Simulation summary

According to SevenNet-0 (machine-learned potential), BSi2As (I-42d) has a volume per atom of 17 Å³/atom. According to DFT-HSE06, C40 TaSi2 (P6_422) has a volume per atom of 14 Å³/atom. As measured, it has a volume of 14.47 Å³/atom (diffraction). According to vdW-DF-C09, hafnium tungsten silicide (HfW2Si6) (C222) has a volume per atom of 14 Å³/atom. According to DFT-PBEsol, Pt9CdIn2 intermetallic (P-3m1) has a volume per atom of 16 Å³/atom.